Simulation summary

Crystal & Symmetry & System & Method & Remark & Theoretical E$_{gap}$ [eV] & experiment \\
\hline
Ta2Ge & I4/mmm & - & BEEF-vdW & - & 0.00 & Ta2Ge (phase not stated): band gap 0 eV (a metal, no gap) \\
Sr$_2$LaFeO$_6$ & Fm$\bar{3}$m, #225 & on the lattice of Ba2LaFeO6 & r2SCANh & - & 1.74 & - \\
Al$_5$AsSb$_4$ & R3m, #160 & at 1.5 GPa & HSE06 & - & 1.17 & - \\
SrPtZn$_2$Ga & Imm2, #44 & - & HSE12+SOC & - & 0.00 & - \\
InGaSSe & R3m, #160 & -1% biaxial strain in the (0001) plane & vdW-DF-cx & - & 0.72 & - \\
TiGeO4 & I-4m2 & -2% biaxial strain in the (001) plane & r²SCAN & - & 2.96 & - \\
Cs$_5$AuO$_2$Te & P4/mmm, #123 & - & HSE06 & - & 2.20 & - \\
BeZnTeS & Pm, #6 & - & HISS+SOC & - & 2.24 & - \\
AgCu$_5$ & P4/mmm, #123 & +0.75% uniaxial strain along [110] & HSE06 & - & 0.00 & - \\
IrSnSe$_4$ & P$\bar{1}$, #2 & - & r2SCAN+D3(BJ) & - & 0.00 & - \\
TiSi2O6 & P-31m & - & HISS & - & 4.72 & - \\
HfNH & F$\bar{4}$3m, #216 & - & PBEsol & - & 1.92 & - \\
CuPO$_4$ & I$\bar{4}$, #82 & on the lattice of CuAsO4 & HSE06 & - & 1.55 & - \\
Sn2PbGeSe2Te2 & Pm & +1.6% biaxial strain in the (001) plane & rVV10 & - & 0.45 & - \\
AgCl & P63mc & - & M08-HX & - & 5.11 & AgCl (Fm-3m): band gap 3.2 eV (298 K) \\
TaPd & P4/nmm & -0.8% uniaxial strain along [100] & PBEsol & - & 0.00 & - \\
PtSe & R3m, #160 & +2% biaxial strain in the (0001) plane & r2SCAN+SOC & - & 0.00 & - \\
VZn$_3$ & Cmcm, #63 & - & r²SCAN & - & 0.00 & - \\
Ba₂LaRuO₆ & R3̄ & under uniaxial strain of -1% in the [112̄0] direction & WC & not the ground state; doubtful: the gap is so narrow that the bands may be crossed or inverted & 0.06 & - \\
Co$_8$N & Fm$\bar{3}$m, #225 & on the lattice of Mn8N & HISS & doubtful: the cell isn't fully relaxed & 0.00 & - \\
Sr$_2$SH$_2$ & P$\bar{3}$m1, #164 & - & r2SCANh & - & 2.82 & - \\
Zr$_2$SnS$_5$Se & P3m1, #156 & at 3 GPa & HSE12s & - & 1.06 & - \\
FeMn$_4$ & I4/m, #87 & at 12 GPa & PBEsol+DMFT & - & 0.00 & - \\
Fr$_2$CuAgO$_4$ & Amm2, #38 & +2% uniaxial strain along [100] & PBEsol & - & 0.94 & - \\
GaS & R-3m & - & PBEsol+D3 & - & 1.51 & GaS (3-layer polytype, R-3m): band gap 2.55 eV (film, room-temperature photoluminescence) \\
Ta$_5$W & P4/mmm, #123 & - & HSEsol & - & 0.00 & - \\
MnBi$_2$ & Pnnm, #58 & on the lattice of MnSb2 & r²SCAN & - & 0.00 & - \\
epsilon-TiO & - & +4.5% biaxial strain in the (0001) plane & rSCAN & - & 0.00 & - \\
CdPbPAs & I2$_1$2$_1$2$_1$, #24 & on the lattice of CdSnPAs & HSE06 & - & 0.00 & - \\
ScInAl$_2$N$_4$ & P$\bar{4}$m2, #115 & -1.2% biaxial strain in the (100) plane & DSH & - & 3.47 & - \\
AgS & C2/m & - & HSE06 & doubtful: it relaxed to a cell whose proportions differ from the given one's by over 8% & 0.00 & - \\
Cu$_2$SiS$_3$ & Imm2, #44 & -1.5% biaxial strain in the (010) plane & HSE06 & - & 1.34 & unstrained Cu2SiS3 (phase not stated): band gap 2.56 eV \\